Computed values

HSE06@PBE run on rock salt SrO (001) surface, 10.4 Å film finished: calculated energy gap = 3.77 eV; vs measured: bulk SrO (rocksalt, Fm-3m): band gap 6.1 eV (powder, O K-edge XES and XAS)